First-principles data

Compound	Space group	Case	Functional	Calculated VBM–CBM gap [eV]	experimental value
Ta6Mo5Co	Immm	(001) surface, 20.2 Å film	HISS	0.00	-
BaMgGa3	I-4m2	-	HSE06	0.00	-
Pd8Te	-	film, in (110) orientation,, thickness of about 12 Å, with substitution of the outermost Pd by Cu	HISS	0.00	-
TlHfS2F(010) surface	P21/m, #11	7.3 Å thick film	HLE16	2.59	-
Mg3Ir2Cu(100) surface	Cmmm, #65	8.6 Å thick film	mBEEF	0.00	-
V3W2Al	P4/mmm, #123	-	OFR2	0.00	-
MgZn2S3	I-4m2	(100) surface, 7.7 Å film	PBEsol	2.67	-
Sc3AlAs4S16	I-4, #82	-	r2SCAN+D3(BJ)-ATM	1.59	-
IrCu3(10-10) surface	P63/mmc, #194	9.0 Å thick film	r2SCAN	0.00	-
Ag2CdSiS4	I-42m, #121	-	r2SCAN	1.41	Ag2CdSiS4 (Pmn21): band gap 2.56 eV (powder, diffuse reflectance)
ordered Cs0.2Rb0.8Br	I4/mmm, #139	-	HSE06	5.35	-
CsRbPtBi2	Cmcm, #63	-	LDA	0.35	-
SrSn2Te3	C2/m, #12	-	HISS	1.11	-
RhAsTe	Pca21	(010) surface, 12.3 Å film	GW (G₀W₀@r2SCAN)	0.93	-
V2Sn	I4/mmm, #139	-	HSE12	0.00	-
PdZnF6	R-3	(11-20) surface, 5.0 Å film	HISS	4.47	-
Mg2IrZn2(100) surface	C2/c, #15	9.1 Å thick film	HSE06	0.00	-
NiAuZn3	P21/m	(010) surface, 3.7 Å film	HSE06	0.00	-
In2AlN3(10-10) surface	P-3m1, #164	5.4 Å thick film	r2SCAN+D3(BJ)	0.00	-
Ru3CoAl4	-	film, in (100) orientation,, ~8 Å thick ({110} of the parent cubic lattice), outermost Al replaced by Si	HSE06	0.00	-
matlockite-type BaFI(100) surface	-	9.2 Å thick film	AM05	4.33	-
β-zinc orthoarsenite	-	-	DD-RSH-CAM	6.63	-
Pb6STe5(10-10) surface	P-3m1, #164	7.8 Å thick film	HISS+SOC	0.88	-
LiBaP(11-20) surface	P63/mmc, #194	4.5 Å thick film	HSE06	0.70	-